formula	symmetry	system	method	result	expt.
alpha-LiSiNO	-	-2.4% uniaxial strain along [010]	GGA-PBE	lattice parameter a 5.258 Å; b 6.257 Å; lattice constant c 4.805 Å; crystal density 2.732 g cm⁻³; mean nearest-neighbour (NN) spacing 1.718 Å; shortest N–neighbor distance in the first coordination shell 1.764 Å	LiSiNO (Pca21): a = 5.199, b = 6.389, c = 4.74 Å (on the paper's own axes)
cesium tin(IV) iodide (Cs2SnI6)	Fm-3m	-	GGA-PBEsol	lattice parameter a 11.55 Å; crystal density 4.941 g cm⁻³; mean nearest-neighbour (NN) spacing 3.141 Å; shortest I–neighbor distance in the first coordination shell 2.871 Å; distance from I to its farthest first-shell neighbor 2.871 Å	a = 11.628 Å (cubic, powder, 298 K, XRD Rietveld refinement)
CrFeAl12	Amm2	-	GGA-PBE	lattice parameter a 8.852 Å; b 7.544 Å; lattice constant c 6.475 Å	-
YSc2N3	P-3m1	-0.8% biaxial strain in the (0001) plane	GGA-PBE	lattice parameter a 3.264 Å; lattice constant c 8.082 Å; crystal density 4.918 g cm⁻³; mean nearest-neighbour (NN) spacing 2.301 Å; shortest N–neighbor distance in the first coordination shell 2.284 Å; distance from N to its farthest first-shell neighbor 2.380 Å	-
ScGaO3	C2/m	-2.4% biaxial strain in the (010) plane	GGA-PBE	lattice parameter a 12.66 Å; b 3.248 Å; lattice constant c 5.868 Å; crystal density 4.583 g cm⁻³; mean nearest-neighbour (NN) spacing 1.894 Å; shortest Ga–neighbor distance in the first coordination shell 1.838 Å	-
InB2N3	Cmc2_1	-1.5% biaxial strain in the (100) plane	GGA-PBEsol	lattice parameter a 2.796 Å; b 15.92 Å; lattice constant c 4.357 Å; crystal density 6.113 g cm⁻³; mean nearest-neighbour (NN) spacing 1.649 Å; shortest In–neighbor distance in the first coordination shell 2.090 Å	-
HoV6Pb4Si2	P6/mmm	-	GGA-PBE	lattice parameter a 5.456 Å; lattice constant c 9.099 Å	-
Zr2Ni8AgGa	R3m	-1% biaxial strain in the (0001) plane	GGA-PBE	lattice parameter a 4.781 Å; lattice constant c 23.78 Å; crystal density 8.779 g cm⁻³; mean nearest-neighbour (NN) spacing 2.521 Å; shortest Zr–neighbor distance in the first coordination shell 2.790 Å; distance from Zr to its farthest first-shell neighbor 2.963 Å	-
Ba2BiNbO6	P4/mmm	at 7.5 GPa	r²SCAN	lattice parameter a 4.221 Å; lattice constant c 8.417 Å; crystal density 7.447 g cm⁻³; mean nearest-neighbour (NN) spacing 2.221 Å	-
Ni2MnGa	Fm-3m	-	GGA-PBEsol	lattice parameter a 5.726 Å; crystal density 8.562 g cm⁻³; mean nearest-neighbour (NN) spacing 2.480 Å	a = 5.822 Å (L2_1, single crystal), density = 8.22 g/cm³ (L2_1, single crystal, X-ray density from cell with a = 5.805 A, X-ray diffraction)
chalcopyrite copper gallium diselenide	-	-	GGA-PBE	lattice parameter a 5.672 Å; lattice constant c 11.26 Å; crystal density 5.339 g cm⁻³; mean nearest-neighbour (NN) spacing 2.440 Å; shortest Ga–neighbor distance in the first coordination shell 2.471 Å; distance from Ga to its farthest first-shell neighbor 2.471 Å	a = 5.61 Å (298 K), density = 5.57 g/cm³ (chalcopyrite, 298 K)
cesium copper trichloride (CsCuCl3)	C222_1	+1% biaxial strain in the (001) plane	GGA-PBEsol	lattice parameter a 7.306 Å; b 12.12 Å; lattice constant c 11.81 Å; crystal density 3.847 g cm⁻³; mean nearest-neighbour (NN) spacing 2.484 Å; shortest Cl–neighbor distance in the first coordination shell 2.206 Å	-
KAlRu2O6	Imm2	+0.5% biaxial strain in the (001) plane	r²SCAN	lattice parameter a 5.830 Å; b 7.243 Å; lattice constant c 5.143 Å; crystal density 5.570 g cm⁻³; mean nearest-neighbour (NN) spacing 1.914 Å; shortest K–neighbor distance in the first coordination shell 2.300 Å	-
Ni3Sn2Sb2	Cm	+2% biaxial strain in the (001) plane	LDA	lattice parameter a 12.28 Å; b 4.071 Å; lattice constant c 5.118 Å; crystal density 8.792 g cm⁻³; mean nearest-neighbour (NN) spacing 2.564 Å; shortest Sn–neighbor distance in the first coordination shell 2.527 Å	-
B2 AlRu	Pm-3m	-	GGA-PBEsol	lattice parameter a 2.980 Å; crystal density 8.033 g cm⁻³; mean nearest-neighbour (NN) spacing 2.581 Å	a = 2.992 Å (quoted from Fleischer et al.), density = 7.87 g/cm³ (CsCl type (B2), theoretical density)
La2ScRuO6	P4/mmm	at 6 GPa	GGA-PBEsol	lattice parameter a 3.928 Å; lattice constant c 7.884 Å; crystal density 7.097 g cm⁻³; mean nearest-neighbour (NN) spacing 2.119 Å; shortest Ru–neighbor distance in the first coordination shell 1.947 Å; distance from Ru to its farthest first-shell neighbor 1.964 Å	-
Pt3Cd3In2	Pmm2	-0.5% uniaxial strain along [010]	GGA-PBE	lattice parameter a 4.852 Å; b 6.104 Å; lattice constant c 5.112 Å; crystal density 12.64 g cm⁻³; mean nearest-neighbour (NN) spacing 2.856 Å; shortest Cd–neighbor distance in the first coordination shell 2.878 Å	-
TaPtS4	P2/m	at 2 GPa	PBE+D3(BJ)	lattice parameter a 5.316 Å; b 3.475 Å; lattice constant c 5.932 Å; crystal density 7.641 g cm⁻³; mean nearest-neighbour (NN) spacing 2.422 Å; shortest Ta–neighbor distance in the first coordination shell 2.427 Å	-
In2AlAsSb2	Imm2	at 1.5 GPa	r²SCAN	lattice parameter a 4.374 Å; b 13.22 Å; lattice constant c 6.196 Å; crystal density 5.329 g cm⁻³; mean nearest-neighbour (NN) spacing 2.598 Å; shortest Al–neighbor distance in the first coordination shell 2.519 Å	-
tungsten disulfide (WS2)	P6_3/mmc	-	PBE+D3(BJ)	lattice parameter a 3.154 Å; lattice constant c 12.14 Å; crystal density 7.873 g cm⁻³; mean nearest-neighbour (NN) spacing 2.407 Å; shortest S–neighbor distance in the first coordination shell 2.407 Å; distance from S to its farthest first-shell neighbor 2.407 Å	a = 3.18 Å (tungstenite), density = 7.5 g/cm³ (C7)
CdZnSSe	P3m1	-	LDA	lattice parameter a 3.954 Å; lattice constant c 6.641 Å; crystal density 5.334 g cm⁻³; mean nearest-neighbour (NN) spacing 2.405 Å; shortest Zn–neighbor distance in the first coordination shell 2.372 Å; distance from Zn to its farthest first-shell neighbor 2.403 Å	-
LiSbO2	P4mm	-	rev-vdW-DF2	lattice parameter a 3.794 Å; crystal density 4.566 g cm⁻³; mean nearest-neighbour (NN) spacing 1.997 Å; shortest Sb–neighbor distance in the first coordination shell 2.108 Å; distance from Sb to its farthest first-shell neighbor 2.108 Å	-
VSn4S9Se	P3m1	+2.4% biaxial strain in the (0001) plane	PBE+D3(BJ)	lattice parameter a 3.695 Å; lattice constant c 28.08 Å; crystal density 4.466 g cm⁻³; mean nearest-neighbour (NN) spacing 2.567 Å; shortest V–neighbor distance in the first coordination shell 2.415 Å; distance from V to its farthest first-shell neighbor 2.591 Å	-
BN	F-43m	-	GGA-PBE	lattice parameter a 3.626 Å; crystal density 3.459 g cm⁻³; mean nearest-neighbour (NN) spacing 1.570 Å; shortest N–neighbor distance in the first coordination shell 1.570 Å; distance from N to its farthest first-shell neighbor 1.570 Å	a = 3.616 Å (c-BN, 298 K, X-ray structural analysis), density = 3.48 g/cm³ (cubic, theoretical full density)